- IrCuO4 (Cmmm): SevenNet-l3i5 (machine-learned potential) (remark: without LO-TO splitting) top zone-centre optical mode 705 1/cm
- Ta2Mn3Co (R-3m): SevenNet-0 (machine-learned potential) ΔEf -0.23 eV atom⁻¹
- Li7Ag2 (P-31m): PBEsol average volume per atom 17.0 A^3/atom
- Y3As2Bi (P-3m1), P3m1 order with 17% unlike pairs: HSE06 (remark: doubtful: a label or description may not fit the structure that was computed) D(E) averaged from about 0.4 eV below to about 0.4 eV above EF 0.105 states/eV per atom
- MgBe3S3Se (Pmm2), on the lattice of CdBe3S3Se: PBEsol Debye temperature ΘD from the average sound velocity 497.0 K
- Rb2Pt3S4 (Fmmm): PBEsol average volume per atom 24.7 A^3/atom [experimental value: volume = 25.59 Å³/atom (diffraction)]
- Hf2AlN (R-3m), at the lattice parameters of Hf2GaN: mBEEF calculated band gap 0.00 eV
- TaSi3C2Ge2 (P-4m2): HSE06 calculated band gap 0.00 eV
- ZnCuAl4O8 (F-43m), at 8 GPa: MS1 calculated band gap 0.00 eV
- TaNbNi4 (P-3m1): PET-OMat-S (machine-learned potential) GH 77.78 GPa, Young's modulus (Voigt–Reuss–Hill average) 207.5 GPa, elastic constant C11 323.0 GPa, elastic constant C12 151.1 GPa, elastic constant C13 148.2 GPa, elastic constant C33 334.1 GPa
- Y2Mn3CoSi4 (P-4m2): PBEsol net magnetization 0.48 Bohr magnetons per atom
- La3Cu4In4 (I-43m): PET-OMat-S (machine-learned potential) bulk modulus B 66 GPa
- NbZr2C2 (Immm): r²SCAN average volume per atom 14.7 A^3/atom
- Mn6ZnSnN2 (P4/mmm), uniaxially strained by +3% along [100]: mTASK net magnetization 2.47 Bohr magnetons per atom
- NaCuSe (P63/mmc): WC ΔEf -0.59 eV atom⁻¹
- CaNa2Se2 (P-3m1): revM06 calculated band gap 4.73 eV
- wolframite indium niobate, uniaxially strained by +0.5% along [010]: r²SCAN longest Nb bond length in the first coordination shell 2.158 Å, mean transverse strain ε_trans -0.154 %
- In6TeSe2S3 (P3m1): LDA ΔEf -0.48 eV atom⁻¹
- Hf2NbMo3 (R-3m): PET-MAD-S 1.6 (machine-learned potential) ΔEf -0.13 eV atom⁻¹
- Sc2Au2Cd3 (R-3m), -3.6% isotropic strain within the (0001) plane: PET-MAD-S 1.6 (machine-learned potential) strain energy 29.54 meV atom⁻¹, mean in-plane stress (negative in compression) -6.762 GPa
- PtSn4 (Ccce), strained +0.75% in shear between [010] and [001]: HSE12s D(E) averaged from about 0.2 eV below to about 0.2 eV above EF 0.249 states/eV per atom, strain energy 0.144 meV atom⁻¹, shear component of the stress tensor 0.228 GPa
- Ta2SnS4Se2 (P3m1), +2.4% isotropic strain within the (0001) plane: rev-vdW-DF2 D(E) averaged from about 0.2 eV below to about 0.2 eV above EF 0.771 states/eV per atom, strain energy 9.851 meV atom⁻¹, mean in-plane stress (negative in compression) 2.706 GPa
- MgFeC2O6 (R-3): B3PW91 highest spin moment of any atom 3.692 μB
- CdInPS (R3m): PBEsol elastic constant C33 110.4 GPa, elastic constant C44 21.27 GPa, Poisson's ratio from the Hill-averaged bulk and shear moduli 0.326, isotropic aggregate VP 4.497 km/s, transverse acoustic velocity vT in polycrystalline form 2.283 km/s, Debye temperature ΘD from the average sound velocity 260.1 K